DFT results

WSSe (space group No. 187) by GFN1-xTB (tight binding) (remark: doubtful: it relaxed to a cell whose proportions differ from the given one's by over 8%) => theoretical maximum bandgap in the neighbourhood of the Fermi energy 1.256 eV, theoretical ε(lowest unoccupied) − ε(highest occupied) 1.256 eV [observed: WSSe (P3m1): optical gap = 1.84 eV (film, 1 layer, photoluminescence band centre)]
SbTe (space group No. 164) by B1WC (remark: doubtful) => theoretical maximum bandgap in the neighbourhood of the Fermi energy 0.320 eV, theoretical ε(lowest unoccupied) − ε(highest occupied) 0.320 eV
K2PbSeTe (space group No. 2), substitutional Ge on the Pb site, 1 in 6 by HSE06 => theoretical maximum bandgap in the neighbourhood of the Fermi energy 1.533 eV, theoretical ε(lowest unoccupied) − ε(highest occupied) 1.533 eV
ordered In0.8Al0.2N (space group No. 8), neutral vacant N site (site 1 of 5), 30-atom cell by HSE06 => theoretical maximum bandgap in the neighbourhood of the Fermi energy 1.939 eV, theoretical ε(lowest unoccupied) − ε(highest occupied) 0.000 eV
SnGe2STe2 (space group Pm), P substituting for S (next to 4 Ge and 2 Sn), 1 in 4 by HSE06 => theoretical maximum bandgap in the neighbourhood of the Fermi energy 0.595 eV, theoretical ε(lowest unoccupied) − ε(highest occupied) 0.000 eV
Rb2ZrClBr5 (space group No. 107) by HSE06 => theoretical maximum bandgap in the neighbourhood of the Fermi energy 3.835 eV, theoretical ε(lowest unoccupied) − ε(highest occupied) 3.835 eV
ilmenite-type LiNbO3, substitutional Si on the O site, 1 in 24 by optB88-vdW => theoretical maximum bandgap in the neighbourhood of the Fermi energy 2.185 eV, theoretical ε(lowest unoccupied) − ε(highest occupied) 0.737 eV [observed: undoped LiNbO3 (R3c): band gap = 4.0 eV (approximate value)]
SnGe5S3Te3 (space group P1), Se substituting for Te (site 3 of 3), 1 in 12 by evGW@r2SCAN (remark: doubtful: the step to a band edge, which was taken from another method's bands, may not hold here) => theoretical maximum bandgap in the neighbourhood of the Fermi energy 0.249 eV, theoretical ε(lowest unoccupied) − ε(highest occupied) 0.249 eV
Mg2ZrSnO6 (space group No. 146), neutral vacant Mg site (site 2 of 2), 40-atom cell by r2SCAN => theoretical maximum bandgap in the neighbourhood of the Fermi energy 4.298 eV, theoretical ε(lowest unoccupied) − ε(highest occupied) 0.251 eV
BiInTe3 (space group No. 2) by DSH => theoretical maximum bandgap in the neighbourhood of the Fermi energy 1.023 eV, theoretical ε(lowest unoccupied) − ε(highest occupied) 1.023 eV
ordered Sn0.5Ge0.5S0.25Se1.75 (space group No. 1) by HSE06+D3(BJ) => theoretical maximum bandgap in the neighbourhood of the Fermi energy 0.717 eV, theoretical ε(lowest unoccupied) − ε(highest occupied) 0.717 eV
chalcopyrite CuGaS2 (space group I-42d), Hf substituting for Cu, 1 in 8 by DD-RSH-CAM (remark: doubtful: the moment doesn't fit the electron count, so bands are partly filled on this k-mesh) => theoretical maximum bandgap in the neighbourhood of the Fermi energy 1.872 eV, theoretical ε(lowest unoccupied) − ε(highest occupied) 0.000 eV, net spin magnetisation per cell 0.750 Bohr magnetons, largest single-site spin moment (m_max) 0.472 Bohr magnetons [observed: undoped CuGaS2 (chalcopyrite, I-42d): band gap = 2.43 eV]
CdInAsS (space group R3m), Zn substituting for Cd, 1 in 7 by DD-r2SCANH => theoretical maximum bandgap in the neighbourhood of the Fermi energy 1.069 eV, theoretical ε(lowest unoccupied) − ε(highest occupied) 1.069 eV
ordered Cd0.5Zn0.5Te (space group No. 160), neutral Te on the Cd site (site 4 of 4), 48-atom cell by r2SCAN => theoretical maximum bandgap in the neighbourhood of the Fermi energy 1.012 eV, theoretical ε(lowest unoccupied) − ε(highest occupied) 1.012 eV
KMgCuS2 (space group P2/c) by PBEsol (remark: doubtful: it relaxed to a cell whose proportions differ from the given one's by over 8%) => theoretical maximum bandgap in the neighbourhood of the Fermi energy 2.337 eV, theoretical ε(lowest unoccupied) − ε(highest occupied) 2.337 eV
Al2B2P3Sb (space group R3m), neutral Sb-on-P antisite (site 3 of 3), 32-atom cell by HSE06 => theoretical maximum bandgap in the neighbourhood of the Fermi energy 1.172 eV, theoretical ε(lowest unoccupied) − ε(highest occupied) 1.172 eV
Pb3O4 (space group Pbam), Hf substituting for Pb (site 1 of 2), 1 in 12 by HSE06 => theoretical maximum bandgap in the neighbourhood of the Fermi energy 1.940 eV, theoretical ε(lowest unoccupied) − ε(highest occupied) 1.940 eV [observed: undoped Pb3O4 (red lead, P42/mbc): band gap = 2.14 eV]
Pb7STe6 (space group No. 2), substitutional Al on the Pb site (site 4 of 4), 1 in 14 by HSE06 => theoretical maximum bandgap in the neighbourhood of the Fermi energy 0.873 eV, theoretical ε(lowest unoccupied) − ε(highest occupied) 0.000 eV
CuAlI4 (space group No. 82), substitutional Si on the Al site, 1 in 5 by AM05 (remark: doubtful) => theoretical maximum bandgap in the neighbourhood of the Fermi energy 1.343 eV
wurtz-stannite Ag2CdSiS4, substitutional Ge on the Si site, 1 in 4 by PBEsol+D3 => theoretical maximum bandgap in the neighbourhood of the Fermi energy 1.034 eV, theoretical ε(lowest unoccupied) − ε(highest occupied) 1.034 eV [observed: undoped Ag2CdSiS4 (Pmn21): band gap = 2.56 eV (powder, diffuse reflectance)]
monoclinic In2Ge2O7 by HISS => theoretical maximum bandgap in the neighbourhood of the Fermi energy 5.140 eV, theoretical ε(lowest unoccupied) − ε(highest occupied) 5.140 eV [observed: band gap = 4.43 eV]
Cd2ZnTe3 (space group Cc), Ag substituting for Cd (site 1 of 2), 1 in 12 by r2SCAN => theoretical maximum bandgap in the neighbourhood of the Fermi energy 1.252 eV, theoretical ε(lowest unoccupied) − ε(highest occupied) 0.000 eV
PbN2S2 (space group P212121), Se substituting for S (1-fold site), 1 in 16 by DD-r2SCANH => theoretical maximum bandgap in the neighbourhood of the Fermi energy 2.051 eV, theoretical ε(lowest unoccupied) − ε(highest occupied) 2.051 eV
Pb5Sn2Se2Te5 (space group No. 8) by HSE06 => theoretical maximum bandgap in the neighbourhood of the Fermi energy 0.724 eV, theoretical ε(lowest unoccupied) − ε(highest occupied) 0.724 eV